Calculated properties

Crystal  Symmetry  System  Method  Remark  Result  lab value
PbSb2O6-type SrSb2O6  -  -  DFT-PBE  -  calculated smallest valence-to-conduction band gap at the same k-point 3.082 eV  -
Pb4SSeTe2  C2/m  -  GFN1-xTB (tight binding)  -  volume per atom 27.1 Å³ per atom  -
AgAuCd2  #225  keeping the Mg2AuAg lattice  DFT (LDA)  -  calculated energy band gap 0.00 eV  -
Co2RuSi6  P-3m1  -  PET-OMat-S (machine-learned potential)  -  volume per atom 13.6 Å³ per atom  -
TiGeO4  #115  8 GPa  DFT (LDA)  -  calculated smallest valence-to-conduction band gap at the same k-point 1.876 eV  -
RuZrPb2O6  #87  -  MACE-MPA-0 (machine-learned potential)  -  volume per atom 13.7 Å³ per atom  -
ordered ZnS0.5Te0.5  #160  -  DFT-PBEsol  -  G_VRH 27.24 GPa; VRH Young's modulus 70.97 GPa; C11 101.1 GPa; C12 39.29 GPa; C13 35.74 GPa  -
inverse Heusler NiFe2Si  -  -  DFT-PBEsol  -  formation enthalpy -0.35 eV atom⁻¹  -
ZrHfAl4C5  #160  -  rSCAN  doubtful: it includes the strain energy of another functional's geometry  formation enthalpy -0.60 eV atom⁻¹  -
Ga4P3N  #8  biaxially strained by +2.4% in the (010) plane  SevenNet-l3i5 (machine-learned potential)  -  volume per atom 19.0 Å³ per atom  -
cubic ZrSrO3  -  -  DFT-PBE  -  volume per atom 14.5 Å³ per atom  ZrSrO3 (Pnma): volume 13.79 Å³/atom (diffraction)
NaKSe  #129  -  PET-MAD-S 1.6+D3(BJ) (machine-learned potential)  -  lowest optical-branch frequency at the BZ center (negative for an imaginary mode) 83.69 cm⁻¹  -
ordered Hf0.25Zr0.5Ti0.25S2  #25  -  SCAN  -  magnetic moment 0.01 Bohr magnetons per atom  -
CrWO4  #113  -  DFT-PBEsol  -  largest local spin magnetic moment μ_spin 1.327 Bohr magnetons  -
MgZnF4  Cmmm  -  PBE+D3(BJ)  doubtful  directional harmonic mean hole mass ⟨1/m_h*⟩⁻¹ 2.115 mₑ  -
SnCuAg2  #11  biaxially strained by -1.5% in the (010) plane  DFT (r2SCAN)  -  average DOS within approximately ±0.2 eV of the Fermi level 0.243 states/eV per atom; energy relative to the unstrained structure 3.160 meV per atom; average in-plane stress (tensile positive) -1.873 GPa  -
NbZrHf2O8  #115  -  MACE-MPA-0 (machine-learned potential)  -  volume per atom 11.3 Å³ per atom  -
AuK2As  #63  +2% (001) biaxial strain, out-of-plane dimension fixed  DFT-PBEsol  doubtful  low-frequency dielectric constant 14.2  -
half-Heusler PtHoSb  -  -  PET-OMat-S (machine-learned potential)  -  formation enthalpy -1.21 eV atom⁻¹  -
Hf2BiKO6  #38  -  DFT-PBEsol  -  mass density 8.368 g/cm3; average nearest-neighbor distance 2.126 angstrom; unit-cell parameter a 8.220 angstrom; b lattice parameter 5.748 angstrom; cell length c 5.889 angstrom; mean bond length between the Bi site and its 11 nearest neighbours 2.794 angstrom  -
ordered Ge0.5Si0.5C  #160  biaxially strained by +1% in the (11-20) plane  GFN1-xTB (tight binding)  -  calculated smallest valence-to-conduction band gap at the same k-point 2.934 eV  -
trigonal Te  -  biaxially strained by +3.6% in the (0001) plane  r²SCAN+D3(BJ)  -  volume per atom 35.7 Å³ per atom  unstrained Te (P3221): volume 33.77 Å³/atom (diffraction)
Hg2PbSSe2  #164  -  DFT (LDA)  -  average DOS within approximately ±0.2 eV of the Fermi level 0.180 states/eV per atom  -
MnSe2  #205  -  revPBE  -  calculated energy band gap 0.00 eV  -